DFT results

| Crystal | Symmetry | Case | Functional | Remark | Result | experiment |
|---|---|---|---|---|---|---|
| vacancy-ordered double perovskite Cs2SnCl6 | Fm-3m | - | HSE06@PBE | - | theoretical band gap 4.04 eV | optical gap 4.89 eV (powder, diffuse reflectance) |
| WMoS2Te2 | - | vanadium atom occupying a Mo lattice site in a sheet, in-plane strain ε_xx = ε_yy = +2.4%, 25% V | r2SCAN | - | net spin moment of the cell 1 μB; largest spin moment on one atom 0.696 μB | - |
| FeNiB2(010) slab | P21/m | 6.0 Å thick layer | MACE-MPA-0 (machine-learned potential) | - | surface energy 2.52 J/m² | - |
| InBP2 | R3m | neutral P-on-In antisite, 28-atom cell, from the pure elements | PBE | doubtful: it includes the strain energy of another functional's geometry | formation energy -0.75 eV | - |
| NiCu(100) slab | C2/m | 16.2 Å thick layer | PBEsol | - | density of states within about 0.2 eV of the Fermi level 1.123 states/eV per atom; largest spin moment on one atom 0.457 μB | - |
| indium(II) selenide | Pnnm | - | PBE | - | volume 28.8 Å³ per atom | - |
| Sn3Se2S4 | - | Zr substituting for Sn (site 1 of 2) in a sheet, 1 in 12 | r2SCAN | - | theoretical widest gap near the Fermi level 1.302 eV; theoretical gap between filled and empty levels 1.302 eV | - |
| GaAl2P2As(010) slab | Imm2 | 17.8 Å thick layer | HSE06@PBE | - | theoretical band gap 1.72 eV | - |
| AgPS3(110) slab | C2/m | 22.6 Å thick layer | vdW-DF-cx | - | ionization energy 5.50 eV | - |
| TaZrTe4 | P2/m | - | r2SCAN+rVV10 | - | theoretical band gap 0.00 eV | - |
| Li2ZnSi3 | P3m1 | - | MACE-MPA-0 (machine-learned potential) | - | lowest optical phonon at the zone centre (negative if imaginary) 124.2 cm⁻¹ | - |
| elemental sulfur | P3221 | substitutional Sb (Sb_{S}), 1/27 substitution | HSE06@PBE | doubtful | theoretical widest gap near the Fermi level 1.488 eV | undoped S (Fddd): band gap 2.6 eV (300 K) |
| Si8O15N | C2 | - | PBE | - | largest spin moment on one atom 0.514 μB | - |
| CdZnSeTe | Cm | neutral Zn-on-Cd antisite (Zn_{Cd}) (site 2 of 3), relative to the pure elements, supercell of 24 atoms | PBEsol | - | formation energy -0.02 eV | - |
| Cu2ZnSnS4 | I-42m | neutral Zn-on-Sn antisite, 32-atom cell | HSEsol | doubtful | theoretical widest gap near the Fermi level 0.514 eV; net spin moment of the cell 2 μB | - |
| ScZrGa2Ge2 | C2 | Ti atom occupying a Sc lattice site (Ti_{Sc}), 1/6 substitution | r2SCAN | - | lattice constant a 3.867 Å; lattice constant b 13.91 Å; lattice constant c 3.951 Å; mean distance from the doped site to its 12 nearest neighbours 2.927 Å; change in volume per atom -0.907 % | - |
| Al3In | I4/mmm | neutral missing Al atom (V_{Al}) (site 1 of 2), 36-atom cell, In-rich growth conditions | r2SCAN | - | formation energy 0.17 eV | - |
| WZ gallium monoarsenide(10-10) slab | - | 10.3 Å thick layer | r2SCAN | - | electron affinity 3.77 eV | GaAs (cubic, F-43m): electron affinity 4.07 eV |
| elemental silicon(110) slab | Ia-3 | 7.0 Å thick hydrogen-passivated film | WC | - | theoretical smallest direct gap 1.115 eV | bulk Si (BC8, Ia-3): band gap 0.03 eV (direct) |
| Nb6AlSn | Pm-3 | - | PET-MAD-S 1.6 (machine-learned potential) | - | volume 18.2 Å³ per atom | - |
| caesium superoxide | I4/mmm | neutral interstitial C (C_{i}), biaxially strained by -2% in the (001) plane, cell of 24 atoms | r2SCAN | - | density of states within about 0.4 eV of the Fermi level 0.815 states/eV per atom | - |
| Al6PAs2Sb3 | Pm | neutral missing Al atom (V_{Al}) (site 5 of 6), relative to the pure elements, supercell of 48 atoms | optB86b-vdW | doubtful: it includes the strain energy of another functional's geometry | formation energy 1.61 eV | - |
| CoFe | P-3m1 | ε_biaxial = +1.5%, strain plane (0001) | PBE | not the ground state; doubtful: the run may have ended in a false, metastable or unconverged electronic or spin state | density of states within about 0.4 eV of the Fermi level 1.372 states/eV per atom; spin polarisation near the Fermi level -0.79 %; largest spin moment on one atom 1.360 μB | unstrained CoFe (Pm-3m): ordered moment 2.9 μB (for Fe) |
| dipotassium telluride(111) slab | Fm-3m | 9.5 Å thick layer | r2SCAN | - | mean distance to the nearest neighbour 3.528 Å; distance between the film's outermost nuclei 6.968 Å; shortest distance between two atoms 3.516 Å | - |
| kotoite (Mg3B2O6) | - | neutral missing Mg atom (V_{Mg}) (site 1 of 2), relative to the pure elements, supercell of 44 atoms | PBE | doubtful: it includes the strain energy of another functional's geometry | formation energy 9.32 eV | - |
| SrSnS3 | Pnma | In atom occupying a Sn lattice site (In_{Sn}), 1/8 substitution | r2SCAN | doubtful | net spin moment of the cell 0.000 μB; largest spin moment on one atom 0.000 μB | - |
| BiSbTe3 | R3m | sheet, 2 layers | PBE+D3(BJ) | doubtful | ionization energy 4.78 eV | - |
| Nb2W2Mo | C2/m | (100) surface, 19.4 Å film | PBE | doubtful: it includes the strain energy of another functional's geometry | surface energy 2.83 J/m² | - |
| Mg3Zn2O5 | R-3m | In substituting for Mg (site 2 of 2), 1 in 12 | r2SCAN | doubtful: it includes the strain energy of another functional's geometry | substitution energy 5.34 eV | - |
| IrNi2Cu(110) slab | Pmmm | 6.3 Å thick layer | PBEsol | - | mean distance to the nearest neighbour 2.492 Å; distance between the film's outermost nuclei 4.293 Å; shortest distance between two atoms 2.455 Å | - |
| TaWS4 | P-6m2 | Nb atom occupying a Ta lattice site (Nb_{Ta}), doped at 1 in 4, biaxially strained by +1% in the (0001) plane | PET-OMat-S (machine-learned potential) | doubtful: it includes the strain energy of another functional's geometry | substitution energy 0.11 eV | - |
| In4PAs3 | P3m1 | - | PBE | - | lattice constant a 4.328 Å; lattice constant c 14.22 Å | - |